DFT results

formula; symmetry; theory; remark; result; observed
V(PO4)F; C2/c; hybrid DFT (HSE06); without scattering by spins; "300 K lattice thermal conductivity (LTC) along a from the Peierls–Boltzmann equation using HSE06 12.35 W m-1 K-1; κL along b at 300 K (BTE, HSE06) 5.29 W m-1 K-1; lattice thermal cond. κ_latt ∥ c (T = 300 K, HSE06, Boltzmann eq.) 10.65 W m-1 K-1; κL,avg (300 K, isotopically pure, BTE, HSE06) 9.02 W m-1 K-1; BTE-calculated κ_latt in the direction of easiest heat flow at 300 K (DFT-HSE06) 12.51 W m-1 K-1"; -
V8O; P42/mnm; hybrid DFT (HSE06); "without scattering by electrons; metallic, and in good metals electrons carry most of the heat; the lattice part leaves out scattering by electrons, so may be too high"; "300 K lattice thermal conductivity (LTC) along a from the Peierls–Boltzmann equation using HSE06 19.54 W m-1 K-1; κL along b at 300 K (BTE, HSE06) 19.54 W m-1 K-1; lattice thermal cond. κ_latt ∥ c (T = 300 K, HSE06, Boltzmann eq.) 41.68 W m-1 K-1; κL,avg (300 K, isotopically pure, BTE, HSE06) 26.94 W m-1 K-1; BTE-calculated κ_latt in the direction of easiest heat flow at 300 K (DFT-HSE06) 41.68 W m-1 K-1"; -
LuInO3; #185; hybrid DFT (HSE06); -; "300 K lattice thermal conductivity (LTC) along a from the Peierls–Boltzmann equation using HSE06 8.39 W m-1 K-1; κL along b at 300 K (BTE, HSE06) 8.39 W m-1 K-1; lattice thermal cond. κ_latt ∥ c (T = 300 K, HSE06, Boltzmann eq.) 9.62 W m-1 K-1; Λ at κ_cum/κL = 0.5 (HSE06 phonon BTE, 300 K) 96.2 nm; κL,avg (300 K, isotopically pure, BTE, HSE06) 8.81 W m-1 K-1; fractional four-phonon scattering rate Γ4/Γ_tot of heat-carrying phonons at 300 K from the HSE06 Boltzmann transport equation (BTE) 4.0 %"; -
β-CrAsO4; -; hybrid DFT (HSE06); without scattering by spins; "300 K lattice thermal conductivity (LTC) along a from the Peierls–Boltzmann equation using HSE06 15.85 W m-1 K-1; κL along b at 300 K (BTE, HSE06) 16.32 W m-1 K-1; lattice thermal cond. κ_latt ∥ c (T = 300 K, HSE06, Boltzmann eq.) 15.64 W m-1 K-1; κL,avg (300 K, isotopically pure, BTE, HSE06) 16.01 W m-1 K-1; BTE-calculated κ_latt in the direction of easiest heat flow at 300 K (DFT-HSE06) 16.32 W m-1 K-1"; -
Ga2Al4O9; P-3c1; hybrid DFT (HSE06); -; "300 K lattice thermal conductivity (LTC) along a from the Peierls–Boltzmann equation using HSE06 14.30 W m-1 K-1; κL along b at 300 K (BTE, HSE06) 14.30 W m-1 K-1; lattice thermal cond. κ_latt ∥ c (T = 300 K, HSE06, Boltzmann eq.) 17.19 W m-1 K-1; Λ at κ_cum/κL = 0.5 (HSE06 phonon BTE, 300 K) 78.7 nm; κL,avg (300 K, isotopically pure, BTE, HSE06) 15.40 W m-1 K-1; fractional four-phonon scattering rate Γ4/Γ_tot of heat-carrying phonons at 300 K from the HSE06 Boltzmann transport equation (BTE) 3.4 %"; -
Al3O3N; #166; hybrid DFT (HSE06); -; "300 K lattice thermal conductivity (LTC) along a from the Peierls–Boltzmann equation using HSE06 40.24 W m-1 K-1; κL along b at 300 K (BTE, HSE06) 40.24 W m-1 K-1; lattice thermal cond. κ_latt ∥ c (T = 300 K, HSE06, Boltzmann eq.) 44.33 W m-1 K-1; Λ at κ_cum/κL = 0.5 (HSE06 phonon BTE, 300 K) 100.2 nm; κL,avg (300 K, isotopically pure, BTE, HSE06) 41.64 W m-1 K-1; fractional four-phonon scattering rate Γ4/Γ_tot of heat-carrying phonons at 300 K from the HSE06 Boltzmann transport equation (BTE) 3.0 %"; -
Ca5Al2Sb6; #55; hybrid DFT (HSE06); -; "300 K lattice thermal conductivity (LTC) along a from the Peierls–Boltzmann equation using HSE06 1.17 W m-1 K-1; κL along b at 300 K (BTE, HSE06) 1.06 W m-1 K-1; lattice thermal cond. κ_latt ∥ c (T = 300 K, HSE06, Boltzmann eq.) 2.41 W m-1 K-1; Λ at κ_cum/κL = 0.5 (HSE06 phonon BTE, 300 K) 15.1 nm; κL,avg (300 K, isotopically pure, BTE, HSE06) 1.56 W m-1 K-1; fractional four-phonon scattering rate Γ4/Γ_tot of heat-carrying phonons at 300 K from the HSE06 Boltzmann transport equation (BTE) 8.6 %"; thermal conductivity 1.5 W/(m K) (polycrystal, 305 K, less the electrons' part)
BaGe2P2; P42mc; hybrid DFT (HSE06); -; "300 K lattice thermal conductivity (LTC) along a from the Peierls–Boltzmann equation using HSE06 2.19 W m-1 K-1; κL along b at 300 K (BTE, HSE06) 2.19 W m-1 K-1; lattice thermal cond. κ_latt ∥ c (T = 300 K, HSE06, Boltzmann eq.) 2.12 W m-1 K-1; Λ at κ_cum/κL = 0.5 (HSE06 phonon BTE, 300 K) 63.9 nm; κL,avg (300 K, isotopically pure, BTE, HSE06) 2.19 W m-1 K-1; fractional four-phonon scattering rate Γ4/Γ_tot of heat-carrying phonons at 300 K from the HSE06 Boltzmann transport equation (BTE) 8.7 %"; -
GaSi3C3N; #6; hybrid DFT (HSE06); -; "300 K lattice thermal conductivity (LTC) along a from the Peierls–Boltzmann equation using HSE06 153.97 W m-1 K-1; κL along b at 300 K (BTE, HSE06) 199.63 W m-1 K-1; lattice thermal cond. κ_latt ∥ c (T = 300 K, HSE06, Boltzmann eq.) 154.22 W m-1 K-1; Λ at κ_cum/κL = 0.5 (HSE06 phonon BTE, 300 K) 898.1 nm; κL,avg (300 K, isotopically pure, BTE, HSE06) 181.85 W m-1 K-1; fractional four-phonon scattering rate Γ4/Γ_tot of heat-carrying phonons at 300 K from the HSE06 Boltzmann transport equation (BTE) 1.7 %"; -
KGd2CuS4; #63; hybrid DFT (HSE06); without scattering by spins; "300 K lattice thermal conductivity (LTC) along a from the Peierls–Boltzmann equation using HSE06 3.66 W m-1 K-1; κL along b at 300 K (BTE, HSE06) 1.79 W m-1 K-1; lattice thermal cond. κ_latt ∥ c (T = 300 K, HSE06, Boltzmann eq.) 2.09 W m-1 K-1; κL,avg (300 K, isotopically pure, BTE, HSE06) 2.53 W m-1 K-1; BTE-calculated κ_latt in the direction of easiest heat flow at 300 K (DFT-HSE06) 3.66 W m-1 K-1"; -
ZrOTe; #129; HSE06+D3; -; "300 K lattice thermal conductivity (LTC) along a from the Peierls–Boltzmann equation using HSE06 15.58 W m-1 K-1; κL along b at 300 K (BTE, HSE06) 15.58 W m-1 K-1; lattice thermal cond. κ_latt ∥ c (T = 300 K, HSE06, Boltzmann eq.) 2.81 W m-1 K-1; fractional four-phonon scattering rate Γ4/Γ_tot of heat-carrying phonons at 300 K from the HSE06 Boltzmann transport equation (BTE) 3.4 %; BTE-calculated κ_latt in the direction of easiest heat flow at 300 K (DFT-HSE06) 15.58 W m-1 K-1; Λ at κ_cum/κL = 0.5 (HSE06 phonon BTE, 300 K) 42.4 nm"; -
AgCd2AlS4; #121; hybrid DFT (HSE06); -; "300 K lattice thermal conductivity (LTC) along a from the Peierls–Boltzmann equation using HSE06 2.87 W m-1 K-1; κL along b at 300 K (BTE, HSE06) 2.87 W m-1 K-1; lattice thermal cond. κ_latt ∥ c (T = 300 K, HSE06, Boltzmann eq.) 2.73 W m-1 K-1; Λ at κ_cum/κL = 0.5 (HSE06 phonon BTE, 300 K) 111.5 nm; κL,avg (300 K, isotopically pure, BTE, HSE06) 2.84 W m-1 K-1; fractional four-phonon scattering rate Γ4/Γ_tot of heat-carrying phonons at 300 K from the HSE06 Boltzmann transport equation (BTE) 26.4 %"; -